Task: estimate the PET-MAD-S 1.6+D3(BJ) (machine-learned potential) result for In2Ga3P5 (space group C2).
Answer: volume 21.9 Å³/atom

Task: estimate the SevenNet-0 (machine-learned potential) result for CsLiAu2Cl6 (space group I-4m2) (at 1.5 GPa).
Answer: volume 28.3 Å³/atom

Q: What does DFT-PBE give for Sr2ZrRuO6 (space group P4/mmm)?
A: The volume is 13.5 Å³/atom.

Task: estimate the PW91 result for B2 NiAl.
Answer: volume 12.1 Å³/atom
In the lab, it shows a volume of 11.96 Å³/atom (diffraction).